{"compound": "GaAlN2", "space_group": "Cm", "system": "+2.25% uniaxial strain along [100]", "method": "r2SCAN meta-GGA", "volume [Å³ per atom]": 11.0}
{"compound": "gadolinium hexaboride", "space_group": "#221", "method": "DFT (PBEsol)", "volume [Å³ per atom]": 9.8, "measured": "volume 9.93 Å³/atom (diffraction)"}
{"compound": "MgCd3S2Se2", "space_group": "#160", "method": "HSE06 hybrid DFT", "volume [Å³ per atom]": 21.0}
{"compound": "BaMgAgGe2", "space_group": "#119", "method": "BEEF-vdW", "volume [Å³ per atom]": 24.6}
{"compound": "zinc metasilicate", "space_group": "#38", "method": "HSE06 hybrid DFT", "volume [Å³ per atom]": 13.1, "measured": "ZnSiO3 (C2/c): volume 11.05 Å³/atom (diffraction)"}
{"compound": "LaHS2", "space_group": "#11", "system": "-2% uniaxial strain along [100]", "method": "r2SCAN meta-GGA", "volume [Å³ per atom]": 22.3}
{"compound": "GaAl4Sb5", "space_group": "#160", "method": "r2SCAN meta-GGA", "volume [Å³ per atom]": 29.3}
{"compound": "Sn2Si3", "space_group": "#44", "method": "SevenNet-l3i5 (machine-learned potential)", "volume [Å³ per atom]": 26.0}